- Ca<sub>2</sub>O in R-3m, rhombohedral, at the lattice parameters of Ca<sub>2</sub>N: LDA in-plane ρλ product 19.51 10⁻¹⁶ Ω m², out-of-plane (c-axis) ρλ product 58.55 10⁻¹⁶ Ω m²
- BaTiO3 in Amm2: HSE03 calculated E<sub>gap</sub> 3.3 eV; vs lab value: BaTiO3 (P4mm): band gap 3.3 eV (n-type)
- AlTa in Cmmm, orthorhombic: PBE bulk modulus K 157 GPa
- Ge<sub>4</sub>SSe<sub>2</sub>Te in Pm, monoclinic, -2% (001) biaxial strain: LDA (remark: doubtful: the gap is so narrow that the bands may be inverted) conduction-band effective mass 0.23 m₀
- MoWTe<sub>4</sub>, freestanding sheet, isotropic in-plane strain of -0.8%: PET-OMat-S (machine-learned potential) (remark: without LO-TO splitting) top zone-centre optical mode 282 1/cm
- GaAl2N3 in P3m1, +1% biaxial strain in the (0001) plane: PET-OMAD-S (machine-learned potential) volume 11 Å^3/atom
- Ta<sub>3</sub>MnLi<sub>2</sub>O<sub>8</sub> in R3m, rhombohedral: PBE (remark: doubtful: it includes the strain energy of another functional's geometry) E<sub>f</sub> -2.3 eV per atom
- SnNbSr<sub>2</sub>O<sub>6</sub> in P4/mmm, tetragonal: PBE E<sub>f</sub> -2.5 eV per atom
- GeSi<sub>2</sub>O<sub>6</sub> in C2, monoclinic: LDA volume 13 Å^3/atom
- MoNbS<sub>4</sub> in R3m, rhombohedral, +0.8% [1-100] uniaxial strain: PBE+D3(BJ) volume 18 Å^3/atom
- perovskite potassium trifluoromagnesate: HSE06 calculated E<sub>gap</sub> 9.6 eV
- IrHfCaSrO<sub>6</sub> in I-4, tetragonal, under uniaxial strain of +2.25% in the [100] direction, other dimensions fixed: PBEsol net magnetic moment μ 0.1 μB/atom
- ordered InSe0.125S0.125Te0.75 in Cmm2, #35, +3% uniaxial strain parallel to [010]: r2SCAN calculated E<sub>gap</sub> 0.3 eV
- A15 Ti3Ir in Pm-3n, -1% biaxial strain in the (111) plane: PBE density of electronic states g(E) within roughly 0.2 eV on either side of the Fermi level 1.314 states/eV per atom, strain-induced change in total energy -0.779 meV atom⁻¹, average in-plane normal stress (+ tensile, − compressive) -0.404 GPa
- In2GaAlN4 in Cm: PBEsol (remark: without LO-TO splitting) top zone-centre optical mode 685 1/cm
- ZnLaPO in P4/nmm, tetragonal, -1% (100) biaxial strain: PBE c lattice constant 8.862 Å, calculated density 5.783 g/cm^3, mean nearest-neighbor separation 2.419 Å, shortest O nearest-neighbour distance 2.360 Å, longest O–X distance (X = first-shell neighbor) 2.377 Å, (100) out-of-plane strain 0.496 %; vs lab value: unstrained ZnLaPO (P4/nmm): a = 4.04, c = 8.91 Å
- ZrHfC<sub>2</sub> in R-3m, rhombohedral: PBEsol volume 12 Å^3/atom
- PSe in P-3m1, trigonal, +1.5% [11-20] uniaxial strain: PET-OMat-S+D3(BJ) (machine-learned potential) strain-induced change in total energy 0.742 meV atom⁻¹, uniaxial tensile stress (negative in compression) 0.863 GPa
- GaSe (gallium monoselenide) in C2/m, monoclinic: GW (G0W0 from PBE) calculated E<sub>gap</sub> 1.6 eV; vs lab value: GaSe (phase not stated): band gap 2.13 eV (0 K)
- tetragonal PbTiO3 in P4mm, -2% biaxial strain in the (110) plane: PBE (remark: doubtful: it relaxed to a cell whose proportions differ from the given one's by over 8%) hole effective mass (harmonic mean over directions) 0.516 m₀, strain-induced change in total energy 6.035 meV atom⁻¹, average in-plane normal stress (+ tensile, − compressive) -3.551 GPa
- PtZrS<sub>4</sub> in P2/m, monoclinic, -3% [010] uniaxial strain: PBE+D3(BJ) volume 19 Å^3/atom
- SnSiO<sub>4</sub> in Cmmm, orthorhombic, +3% (001) biaxial strain: PBEsol min. optical phonon freq. at Γ (imag. as negative) 151.5 1/cm, average electronic part of the relative permittivity 4.226, isotropically averaged refractive index n(λ → ∞) 2.056
- WTiHf<sub>2</sub>O<sub>8</sub> in Pmmm, orthorhombic: r²SCAN+rVV10 net magnetic moment μ 0.0 μB/atom
- InScN<sub>2</sub> in R-3m, rhombohedral, +1.5% [0001] uniaxial strain: PBEsol conduction-band effective mass 0.63 m₀
- rutile cobaltous fluoride: HSE06 calculated E<sub>gap</sub> 5.1 eV
- WMoInCsO<sub>8</sub> in P3m1, trigonal: HSEsol calculated E<sub>g</sub>^dir 5.693 eV
- PbLuAsI<sub>2</sub> in P-6m2, hexagonal: rVV10 calculated density 5.410 g/cm^3, mean nearest-neighbor separation 3.067 Å, unit cell dimension a 4.577 Å, c lattice constant 12.03 Å, avg. NN distance at the Lu site (3 neighbors) 2.643 Å
- W (wolfram): PBEsol (remark: doubtful) density of electronic states g(E) within roughly 0.2 eV on either side of the Fermi level 0.467 states/eV per atom
- MoNbN<sub>2</sub> in P-3m1, trigonal, -4.5% [0001] uniaxial strain: PBEsol density of electronic states g(E) within roughly 0.2 eV on either side of the Fermi level 0.381 states/eV per atom, average electron speed at the Fermi level 6.081 10⁵ m/s, strain-induced change in total energy 49.87 meV atom⁻¹, uniaxial tensile stress (negative in compression) -34.75 GPa
- HfNbO4 in I41md: PBE E<sub>f</sub> -2.9 eV per atom
- B3Al3P5As in Pmm2: PBE calculated density 2.894 g/cm^3, mean nearest-neighbor separation 2.136 Å, unit cell dimension a 3.537 Å, lattice parameter b 10.55 Å, c lattice constant 5.274 Å, avg. NN distance at the B site (4 neighbors) 2.079 Å
- Ti<sub>3</sub>GeO<sub>8</sub> in Pm, monoclinic: r2SCAN calculated E<sub>g</sub>^dir 3.634 eV